[M11-L] rhombohedral BaBiF6 (R-3m): calculated Eg = 0.00 eV
[DFT-HSE06] monoclinic Ti5Co2 (C2/c), external pressure of 10 GPa: calculated Eg = 0.00 eV
[HSE12s] cubic IrSn2 (Fm-3m), (110)-plane biaxial strain: -0.75%: calculated Eg = 0.00 eV; vs measured: unstrained IrSn2 (Fm-3m): band gap 0 eV (a metal, no gap)
[DFT-HSE06] monoclinic Sn3Pb3STe5 (Cm), (001)-plane biaxial strain: -1.6%: calculated Eg = 0.54 eV
[DFT-HSE06] tetragonal CuAuSn (I4/mmm), (001)-plane biaxial strain: +3%, cell clamped out of plane: calculated Eg = 0.00 eV
[rMS-RPBEl] W2Mo2S2Te5Se (Cm), +1.5% biaxial strain in the (001) plane: calculated Eg = 0.82 eV
[TASK] trigonal Cd2Hg2Se3Te (P3m1): calculated Eg = 0.18 eV
[DFT-r2SCAN] tetragonal CdZnGe2As4 (I-4): calculated Eg = 0.30 eV
[DFT-r2SCAN] monoclinic K2OsRuF12 (C2) (remark: doubtful: a missing or small moment may come from starting with too little spin, or none): calculated Eg = 0.00 eV
[optB88-vdW] orthorhombic HfGe (Pnma), lattice fixed to that of HfSi: calculated Eg = 0.00 eV; vs measured: unstrained HfGe (Pnma): band gap 0 eV (metallic, no gap)
[DFT-HSE06] tetragonal potassium uranate (K2UO4) (I4/mmm): calculated Eg = 3.98 eV
[vdW-DF-C09] trigonal Sn2Hg2SeTe3 (P3m1): calculated Eg = 0.00 eV
[PBE0] PbCd3S4 (Cc): calculated Eg = 2.54 eV
[DFT-PBEsol] rhombohedral InScZnO4 (R3m), (0001)-plane biaxial strain: +2%, cell clamped out of plane: calculated Eg = 1.71 eV
[PBE0] cubic SnTiO3 (Pm-3m), initial space group: Pm-3m: calculated Eg = 2.68 eV; vs measured: SnTiO3 (R-3): band gap 1.82 eV (powder, diffuse reflectance)
[HSE06+D3] rhombohedral Te2Se (R3m), external pressure of 1.5 GPa: calculated Eg = 0.72 eV
[HSE06+D3] monoclinic silane (SiH4) (C2/c): calculated Eg = 7.56 eV
[DFT-PBEsol] tetragonal V5WFe4 (P4/mmm): calculated Eg = 0.00 eV
[HSE06@PBE] lead iodide (PbI2), two-dimensional structure, under an in-plane biaxial strain of +0.5%: calculated Eg = 3.18 eV
[CAM-B3LYP] hexagonal Al4SiC4 (P6_3mc), (0001)-plane biaxial strain: -3%, cell clamped out of plane: calculated Eg = 5.12 eV; vs measured: unstrained Al4SiC4 (hexagonal wurtzite-type Al4SiC4, P63mc): band gap 2.5 eV (phase modulated spectroscopic ellipsometry)
[DFT-HSE06] hexagonal CeZnCd (P6_3/mmc): calculated Eg = 0.00 eV
[DFT-PBEsol] hexagonal Au2Pb3 (P6_3/mmc): calculated Eg = 0.00 eV
[GW (G₀W₀@HSE06)] epsilon-indium monoselenide (P-6m2), under uniaxial strain of +3.6% in the [11-20] direction: calculated Eg = 1.26 eV; vs measured: unstrained InSe (P-6m2): band gap 1.31 eV (4 K, near-band-edge photoluminescence peak)
[HSE06+D3] triclinic C4H5IN2O (P-1), (010)-plane biaxial strain: -4.5%, cell clamped out of plane: calculated Eg = 4.63 eV